Computed values

compound, space group, case, method, remark, calculated band gap [eV], expt.
MgZr3Pt2PdAl2(010) slab, Amm2, film thickness 18.6 Å, hybrid DFT (HSE06), -, 0.00, -
Ge2N2O, Cmc21, -, AK13, -, 3.94, -
GeSi5(010) slab, P2/c, 10.9 Å film with H-terminated surfaces, optB88-vdW, -, 1.36, -
CoAl2, Fm-3m, -, hybrid DFT (HSE06), -, 0.00, -
CoNiSi(001) slab, Pnma, film thickness 14.0 Å, HISS, -, 0.00, -
YRh2GaSi, P4/nmm, "(100) surface, 4.1 Å film", hybrid DFT (HSE06), -, 0.00, -
MgYPdAu, -, "(110)-oriented film, roughly 12 Å in thickness, outermost Au sites occupied by Cu", WC, -, 0.00, -
MgAgCl3(110) slab, P21/m, film thickness 13.1 Å, DFT-PBEsol, -, 2.61, -
NbPt2, -, "(110)-oriented film, with a thickness of about 10 Å", DFT-PBEsol, -, 0.00, -
NaLi2Ca6N3Se3, C2/m, -, WC, -, 0.75, -
MgSc4Al5(110) slab, P4/mmm, film thickness 6.7 Å, HSE12s, -, 0.00, -
ScIrGa2(110) slab, Cmcm, film thickness 11.5 Å, DFT-PBEsol, -, 0.00, -
GaAl4N5, I-4, -, rev-vdW-DF2, -, 3.41, -
HgN2, C2/m, -, HSE03, -, 0.94, -
In3Se4, C2/m, "(010) surface, 9.9 Å film", HISS, "doubtful: a missing or small moment may come from starting with too little spin, or none", 0.00, "In3Se4 (phase not stated): optical gap = 0.55 eV (approximate, self-doped n-type)"
VWRu, -, "(100)-oriented film, roughly 8 Å in thickness, outermost Ru sites occupied by Ni", DFT (r2SCAN), -, 0.00, -
Zr2TiIr2In3, Amm2, -, HISS, -, 0.00, -
Li3PSe4, Pmn21, -, hybrid DFT (HSE06), -, 2.92, -
Cu2HgGeTe2S2, Fmm2, -, HSE12, -, 0.74, -
Hf3Zn2, P4/mmm, "(101) surface, 12.7 Å film", WC, -, 0.00, -
α-UO3, P-3m1, -, DFT-PBEsol, -, 1.77, "UO3 (P-3m1): band gap = 2.26 eV (film, UV-vis spectroscopy)"
VPd, P4/nmm, "(001) surface, 11.9 Å film", r2SCAN+D3(BJ)+SOC, -, 0.00, -
LaH2I, R-3m, "2D slab, 1 monolayer", HSE06+D3, -, 3.07, -
TiMo11, Cmmm, -, hybrid DFT (HSE06), -, 0.00, -